{"formula": "MgSc2Se2Te2", "sg": "C2, monoclinic", "xc": "PBEsol", "V/N [Å³ per atom]": 32}
{"formula": "In4TeS3", "sg": "C2/m, monoclinic", "case": "Cm order with 0% unlike pairs", "xc": "r2SCAN", "V/N [Å³ per atom]": 27}
{"formula": "MnBr3", "sg": "R-3", "case": "spins alternating (10-10) planes", "xc": "r2SCAN+rVV10", "V/N [Å³ per atom]": 27}
{"formula": "KAuCl4", "sg": "P21/c", "xc": "r2SCAN", "V/N [Å³ per atom]": 28, "experimental value": "volume 27.61 Å³/atom (diffraction)"}
{"formula": "LuBiAl2O6", "sg": "P4/mmm, tetragonal", "xc": "PBEsol", "V/N [Å³ per atom]": 10}
{"formula": "CdHgS2", "sg": "R3m, rhombohedral", "case": "+1.5% biaxial strain in the (10-10) plane", "xc": "HSE06", "V/N [Å³ per atom]": 26}
{"formula": "Ca2CoZnO2S2", "sg": "P3m1, trigonal", "xc": "CHGNet 0.3.0 (machine-learned potential)", "V/N [Å³ per atom]": 17}
{"formula": "Nb6Ni3Pt", "sg": "Amm2, orthorhombic", "case": "at 8 GPa", "xc": "r2SCAN", "V/N [Å³ per atom]": 15}
{"formula": "Ca2ZrO2Se2", "sg": "I4/mmm, tetragonal", "xc": "r2SCAN", "V/N [Å³ per atom]": 19}
{"formula": "Nb2Cu", "sg": "P63/mmc, hexagonal", "xc": "LDA", "V/N [Å³ per atom]": 15}
{"formula": "phosphorus(III) fluoride", "sg": "P63, hexagonal", "case": "at 4 GPa", "xc": "r2SCAN+D3(BJ)", "V/N [Å³ per atom]": 13}
{"formula": "Nb2RuPd3Si4", "sg": "P-4m2, tetragonal", "case": "at 15 GPa", "xc": "MACE-MPA-0 (machine-learned potential)", "V/N [Å³ per atom]": 14}
{"formula": "CsScMnI6", "sg": "P312, trigonal", "case": "-3% biaxial strain in the (0001) plane", "xc": "PBEsol", "V/N [Å³ per atom]": 44}
{"formula": "Ti2W2CoPt3Si8", "sg": "C2/m, monoclinic", "case": "at 16 GPa", "xc": "SevenNet-0 (machine-learned potential)", "V/N [Å³ per atom]": 13}
{"formula": "EuGaSi", "sg": "P63/mmc, hexagonal", "xc": "SevenNet-0 (machine-learned potential)", "V/N [Å³ per atom]": 22}
{"formula": "Mg4HgTe5", "sg": "R-3m, rhombohedral", "xc": "MS-PBEl", "V/N [Å³ per atom]": 27}